Calculated properties

Q: What does HSE06 hybrid DFT give for K2NiF4-type Ca2SiO4 (I4/mmm) (+4.5% shear strain between [001] and [100])?
A: The theoretical lowest direct band-gap energy E_dir is 6.945 eV, the E(ε) − E(0) is 7.444 meV per atom and the shear stress τ is 5.002 GPa.

Q: What does r2SCANh give for BiNaK2 (P63/mmc) (-3% biaxial strain in the (0001) plane, other dimensions held)?
A: The theoretical lowest direct band-gap energy E_dir is 0.746 eV.

Q: What does BEEF-vdW give for SnAu2BaTe2Se2 (C2)?
A: The theoretical lowest direct band-gap energy E_dir is 0.875 eV.

Task: estimate the evGW@r2SCAN result for Ga5SbAs4 (I-4m2).
Answer: theoretical lowest direct band-gap energy E_dir 1.259 eV

Task: estimate the optB86b-vdW result for AgAl5S8 (F-43m).
Answer: theoretical lowest direct band-gap energy E_dir 1.522 eV

Q: What does HSE06 hybrid DFT give for Ga5N3PAs (Imm2) (remark: doubtful)?
A: The theoretical lowest direct band-gap energy E_dir is 0.389 eV.

Q: What does DFT-LDA give for 3R-MoSe2 (R3m)?
A: The theoretical lowest direct band-gap energy E_dir is 1.589 eV.
As measured, MoSe2 (P63/mmc) has a smallest direct gap of 1.57 eV (300 K, A exciton transition energy, exciton binding not added).

Q: What does TASK give for ZnGeAs2 (I-42d) (on the lattice of ZnGeP2)?
A: The theoretical lowest direct band-gap energy E_dir is 1.721 eV.
Measurements on unstrained ZnGeAs2 (chalcopyrite, I-42d) find a band gap of 1.15 eV (at Γ).

Task: estimate the B1WC result for InScY2N4 (R3m).
Answer: theoretical lowest direct band-gap energy E_dir 2.559 eV

Task: estimate the LC-ωPBE+SOC result for PbTe (P63/mmc).
Answer: theoretical lowest direct band-gap energy E_dir 3.123 eV
When PbTe (rocksalt, Fm-3m) is measured, the smallest direct gap is 0.32 eV (300 K).

Task: estimate the DFT-LDA result for zinc-blende ZnO (+2.4% uniaxial strain along [001], other dimensions held).
Answer: theoretical lowest direct band-gap energy E_dir 0.646 eV
When unstrained ZnO (zinc blende, F-43m) is measured, the band gap is 3.27 eV.

Task: estimate the r2SCAN+D3(BJ) result for rock-salt MgSe (Fm-3m).
Answer: theoretical lowest direct band-gap energy E_dir 3.590 eV
In the lab, MgSe (zinc blende, F-43m) shows a band gap of 4.05 eV (300 K).

Task: estimate the r2SCAN meta-GGA result for MnZrO3 (R-3).
Answer: theoretical lowest direct band-gap energy E_dir 2.978 eV

Q: What does DFT (PBEsol) give for InKO2 (R-3m)?
A: The theoretical lowest direct band-gap energy E_dir is 2.349 eV.

Task: estimate the RS-DDH result for BaSiN2 (I-42d) (+2.4% biaxial strain in the (110) plane).
Answer: theoretical lowest direct band-gap energy E_dir 3.978 eV
Experimentally, unstrained BaSiN2 (Cmce) has a band gap of 4.1 eV (powder, diffuse reflectance).

Task: estimate the HSE06 hybrid DFT result for Zn4MgSSe4 (R3m) (at 1.5 GPa).
Answer: theoretical lowest direct band-gap energy E_dir 2.679 eV